First-principles data

When Al₆Ag₂NiMo in Amm2 is calculated with PBEsol, the average volume per atom is 14.8 Å³/atom.
We ran N12 on full-Heusler SnNi₂Lu and found that its average volume per atom is 15.9 Å³/atom. Experiment gives it a volume of 15.97 Å³/atom (diffraction).
We ran r²SCAN on Sn₄CuPd in P4/mmm (uniaxial [001] strain of +1.5%) and found that its average volume per atom is 22.5 Å³/atom.
We ran PBEsol on Ni₄PtPd₂Fe in Pmmm and found that its average volume per atom is 12.3 Å³/atom.
When GaFeMn₂ in P4/mmm is calculated with PBEsol, the average volume per atom is 11.6 Å³/atom.
We ran r²SCAN on Ru4Pd4Ni in I4/mmm (+1% uniaxial strain along [001]) and found that its average volume per atom is 14.0 Å³/atom.
We ran MACE-MPA-0 (machine-learned potential) on RhCo in Pnma and found that its average volume per atom is 12.7 Å³/atom.
When ordered In₀.₂₅Ga₀.₇₅BSe₂ in P3m1 is calculated with r2SCAN+D3(BJ), the average volume per atom is 20.5 Å³/atom.
We ran MACE-MPA-0 (machine-learned potential) on BeCd₅S₃Te₃ in Cm and found that its average volume per atom is 28.5 Å³/atom.
We ran PBEsol on MnAuZn6 in P4/mmm (spins alternating (001) planes) and found that its average volume per atom is 13.9 Å³/atom.
We ran PBEsol on NiRbCsF₅ in Imm2 and found that its average volume per atom is 19.9 Å³/atom.
We ran r²SCAN on LaPdIn in P-6m2 and found that its average volume per atom is 25.4 Å³/atom.